Formula & Space group & System & Theory & Computed band gap [eV] & experiment \\
\hline
ZrPtS4 & C2/m & - & vdW-DF & 0.6 & - \\
rhombohedral SrCdAsI & #166 & (0001) biaxial strain, ε = -1% & HSE06+D3(BJ) & 1.7 & - \\
orthorhombic cesium gold mercury telluride CsAuHgTe₂ & #67 & - & evGW0@PBEsol & 1.6 & - \\
stannite CZGSe & #121 & - & CAM-B3LYP & 3.4 & Cu2ZnGeSe4 (phase not stated): band gap 1.57 eV (300 K, direct, average or recommended value) \\
MgSe & I-4m2 & - & SCAN & 3.3 & MgSe (zincblende, F-43m): band gap 4.0 eV \\
Be3Hg2ZnS6 & P3m1 & - & DFT-HSE06 & 1.1 & - \\
hexagonal tungsten silicide & #180 & - & HISS & 0.5 & WSi2 (hexagonal, P6222): band gap 0.4 eV (film, resistivity vs temperature) \\
rhombohedral tantalum vanadium molybdenum carbide Ta₂VMoC₄ & #160 & - & DFT-HSE06 & 0.0 & - \\
rhombohedral Al₂B₃N₅ & #160 & (0001) biaxial strain, ε = -2.25% & r²SCAN+D3(BJ) & 3.0 & - \\
Zn3Se2Te & P3m1 & - & DFT-PBEsol & 0.5 & - \\
hexagonal LuHAt₂ & #194 & - & r²SCAN+D3(BJ) & 2.8 & - \\
rhombohedral cesium thallium lead chloride CsTlPb₂Cl₆ & #146 & - & AM05 & 2.6 & - \\
tetragonal zinc hafnium nitride ZnHfN₂ & #122 & - & DFT-HSE06 & 3.1 & - \\
rhombohedral Pb₃Sn₂SeTe₄ & #166 & - & GW (G0W0@r²SCAN) & 0.6 & - \\
Al4GaN5 & Immm & -2.4% biaxial strain in the (001) plane & HLE16 & 3.7 & - \\
orthorhombic intermetallic V₅Pd & #65 & at 4.5 GPa & rev-vdW-DF2 & 0.0 & - \\
Hf2ZrTiO8 & Cmm2 & +2.4% biaxial strain in the (001) plane, other dimensions held & DFT-HSE06 & 4.2 & - \\
AgAlO2 & I-42d & - & B1WC & 2.1 & AgAlO2 (Pna21): band gap 2.8 eV (powder) \\
monoclinic yttrium lanthanum nitride Y₅LaN₆ & #12 & - & TASK & 1.1 & - \\
orthorhombic lithium zinc phosphide (LiZnP) & #36 & - & DD-r²SCANH & 2.1 & LiZnP (F-43m): band gap 2.04 eV (optical measurement at room temperature) \\
monoclinic Ga₄Al₂AsP₅ & #8 & - & HISS & 2.5 & - \\
cubic scandium iron oxide Sc₃FeO & #221 & - & WC & 0.0 & - \\
cubic yttrium aluminum fluoride YAlF₆ & #225 & - & DD-RSH-CAM & 14.5 & - \\
monoclinic magnesium zinc oxide MgZn₄O₅ & #12 & - & PBEsol+D3(BJ) & 1.3 & Zn0.8Mg0.2O (alloy, wurtzite, P63mc): optical gap 3.75 eV (film, 300 K, nominal composition, Mg fraction 0.1725 by EDX, Tauc plot of absorption) \\